DFT results

Within DFT (PBEsol), BaIn2 (P4/nmm) (uniaxially strained by -4.5% along [110], zero transverse strain) is found to have an E_strained − E_unstrained of 13.40 meV/atom and a uniaxial stress (+ tensile, − compressive) of -3.031 GPa. Within DFT (PBE), ordered Hf0.5Zr0.5MoN2 (Pmm2) is found to have a density of states N(E) averaged over approximately EF ± 0.2 eV of 0.311 states/eV per atom. MnFePtCo (Pmmm) was studied in DFT (PBEsol), where its computed Eg equals 0.00 eV. Within r2SCAN meta-GGA, ZrVN2 (P-3m1) is found to have a density of states N(E) averaged over approximately EF ± 0.2 eV of 0.329 states/eV per atom, a ⟨vF⟩ of 3.982 10⁵ m/s, a spin polarization P close to the Fermi level of 43.71 % and a largest local spin magnetic moment μ_spin of 1.229 μ_B. Within SevenNet-l3i5 (machine-learned potential), ordered Sr0.5Ca0.5CuO2 (P4/mmm) is found to have a formation enthalpy of -1.75 eV/atom. MgCd5S3Se3 (P3m1) was studied in DFT (PBE), where its hole conductivity effective mass (directional harmonic mean) equals 0.322 m_0. Sc3SnGe (Pm-3m) was studied in DFT (PBEsol), where its lowest optical-branch frequency at the BZ center (negative for an imaginary mode) equals 45.58 1/cm. ZrSiCSn (P3m1) was studied in MACE-MPA-0 (machine-learned potential), where its average volume per atom equals 17.2 Å^3/atom. Within DFT (PBEsol), In2NBr (R3m) (pressure: 4 GPa) is found to have an electron effective mass of 0.26 m_0. Within DFT (PBE), 2H-gallium(III) arsenide (pressure: 1 GPa) (remark: without LO-TO splitting) is found to have a top zone-centre optical mode of 263 1/cm. Experiment gives GaAs (P63mc) a highest zone-centre phonon of 267 cm⁻¹ (nanostructure, Raman scattering at room temperature). t-selenium ((0001) biaxial strain, ε = +1%) was studied in DFT-LDA, where its computed min. direct gap equals 0.518 eV. In experiments on unstrained Se (P3221), the smallest direct gap is 1.95 eV (at an unstated temperature). ordered Ge0.25Si0.75 (P3m1) was studied in DFT-LDA (remark: without LO-TO splitting), where its top zone-centre optical mode equals 500 1/cm. When Ge0.25Si0.75 (diamond-type random alloy, Fd-3m) is measured, the highest zone-centre phonon is 502 cm⁻¹ (film, 300 K, Raman scattering).